Formula & Space group & System & Functional & Remark & Volume [Å³/atom] & lab value \\
\hline
theta-aluminum oxide & - & - & rigid-ion Morse (force field) & - & 8.9 & volume = 9.37 Å³/atom (diffraction) \\
TiCo4Ni & F-43m & - & mBEEF & doubtful & 11.7 & - \\
W2Ru7Co & P3m1 & - & DFT-r2SCAN & doubtful & 13.8 & - \\
ZnMn$_2$TiO$_6$ & R3, no. 146 & ε$_{biax}$ = -1.5% in the (0001) plane & PET-OMat-S (machine-learned potential) & - & 10.6 & - \\
Pt$_2$Ni$_2$Ru$_3$Rh & I4mm, no. 107 & - & DFT-r2SCAN & - & 13.3 & - \\
GaBr2 & Cm & - & optB88-vdW & - & 33.7 & - \\
BiNi2F9 & P321 & - & DFT-r2SCAN & - & 12.8 & - \\
AgCuZnSiTe4 & I-4 & - & DFT-r2SCAN & - & 28.1 & - \\
Ga$_4$GeSb$_2$Te & Fmm2, no. 42 & ordered variant in I$\bar{4}$2m & DFT-PBEsol & - & 27.5 & - \\
cadmium germanium phosphide (CdGeP$_2$) & P$\bar{4}$m2, no. 115 & - & DFT-r2SCAN & - & 22.5 & CdGeP2 (I-42d): volume = 22.15 Å³/atom (diffraction) \\
V$_3$Nb$_3$Ge$_2$Si & P$\bar{6}$2m, no. 189 & - & DFT-PBEsol & - & 14.9 & - \\
NbCo$_2$Si & Fm$\bar{3}$m, no. 225 & - & rSCAN & - & 12.6 & - \\
Zn$_2$La$_3$YO$_8$ & Amm2, no. 38 & - & MACE-MPA-0 (machine-learned potential) & - & 13.7 & - \\
Ba$_3$Mg$_2$Cu$_2$Bi$_4$ & P$\bar{3}$m1, no. 164 & ε$_{biax}$ = -1% in the (0001) plane & DFT-r2SCAN & - & 31.8 & - \\
silver pyrosilicate (Ag$_6$Si$_2$O$_7$) & P2/c, no. 13 & - & DFT-r2SCAN & - & 13.4 & volume = 13.57 Å³/atom (diffraction) \\
Ni$_2$Cu & Immm, no. 71 & - & DFT-HSE06 & - & 11.7 & - \\